Calculated properties

1. Li6MgCl8 (Fm-3m): PET-OMAD-S (machine-learned potential) formation energy from the elements -1.9 eV per atom
2. AuVO₂ (R-3m, no. 166): PW91 (remark: doubtful: it relaxed to a cell whose proportions differ from the given one's by over 8%) total magnetic moment per atom 0.3 μB per atom
3. ordered CdS₀.₅Te₀.₅ (P-4m2, no. 115): LDA+U minimum optical phonon frequency ω_min at the Γ point (imaginary modes negative) 40.30 cm-1
4. Hf2SnGeO8 (Immm): SevenNet-l3i5+D3(BJ) (machine-learned potential) K0 206 GPa
5. ordered Sn₁.₅Ge₁.₅N₄ (Imm2, no. 44): PET-OMat-S+D3(BJ) (machine-learned potential) minimum optical phonon frequency ω_min at the Γ point (imaginary modes negative) 108.3 cm-1
6. BaSi (Cmcm): DFT-r2SCAN volume per atom 32 Å^3/atom; vs lab value: volume 30.97 Å³/atom (diffraction)
7. Y2HfTiO7 (Cm): PW91 (remark: doubtful: it includes the strain energy of another functional's geometry) formation energy from the elements -3.5 eV per atom
8. Ga5AlN6 (Cm), at 7.5 GPa: BLYP+D3(BJ) volume per atom 11 Å^3/atom
9. NiFe (P-6m2, no. 187): DFT-r2SCAN mean density of states in a window of roughly ±0.2 eV centred on EF 0.741 states/eV per atom, ⟨vF⟩ 3.740 10⁵ m/s, spin polarization near the Fermi level -64.41 %, maximum atom-resolved spin moment 2.764 Bohr magnetons; vs lab value: Fe0.5Ni0.5 (alloy, Fm-3m): ordered moment 2.6 μB (for Fe, neutron diffraction and magnetometry)
10. CoFe (Fd-3m, no. 227): EAM (force field) energy relative to the R-3m ordering 0.014 meV/atom
11. B2 CaPd: PET-MAD-S 1.6 (machine-learned potential) polycrystalline longitudinal elastic wave velocity vl 4.089 km s⁻¹, transverse wave speed cT in a polycrystalline solid 2.051 km s⁻¹, Debye temperature (elastic) 246.6 K
12. CuPt-type PtAg: AM05 volume per atom 16 Å^3/atom